C₃GeTi₄ [P-43m] was studied in DFT-PBEsol, where its volume equals 15.0 Å³ per atom. Within DFT-PBE, Ag₃Al₇Co₄ [P3m1] is found to have a volume of 14.5 Å³ per atom. Within PBE+D3(BJ), ordered SnS₀.₂SeTe₀.₈ [P3m1] is found to have a volume of 26.9 Å³ per atom. Within PET-OMAD-S (machine-learned potential), AgAl3 [Cmmm] (-0.8% uniaxial strain along [010]) is found to have a volume of 16.2 Å³ per atom. CoAgCu [P3m1] was studied in MACE-MPA-0 (machine-learned potential) (remark: not the ground state), where its volume equals 13.8 Å³ per atom. Cd3SSeTe [P3m1] was studied in PBE+D3, where its volume equals 29.5 Å³ per atom. ZrSiTe (zirconium silicon telluride) [P4/nmm] was studied in DFT-PBE, where its volume equals 23.1 Å³ per atom. When it is measured, the volume is 21.66 Å³/atom (295 K, diffraction). Within DFT-PBE, Cd6S3Se2Te [P4/mmm] (at 2 GPa) is found to have a volume of 22.5 Å³ per atom. Within DFT-r2SCAN, Li2BiSbO4 [Pmma] is found to have a volume of 13.2 Å³ per atom. Within DFT-PBE, Ag₃Sn₂Zn₃ [Pmm2] is found to have a volume of 19.5 Å³ per atom. Within revPBE, ordered Ba₀.₅Ca₀.₅HfO₃ [P4/mmm] (at a pressure of 5 GPa) is found to have a volume of 14.2 Å³ per atom. Al₄FeHgSe₈ [F-43m] (biaxially strained by +2.25% in the (001) plane) was studied in PET-OMat-S+D3(BJ) (machine-learned potential), where its volume equals 22.1 Å³ per atom. Within DFT-PBEsol, TiNb2Mo3N6 [P3m1] is found to have a volume of 10.0 Å³ per atom. Within DFT (LDA), Al₂In₄N₃P₃ [Cm] is found to have a volume of 17.8 Å³ per atom. BaSrZr2O6 [Amm2] was studied in DFT-PBE, where its volume equals 14.8 Å³ per atom. Within DFT-PBEsol, AlInO₃ [P6₃/mmc] is found to have a volume of 10.9 Å³ per atom.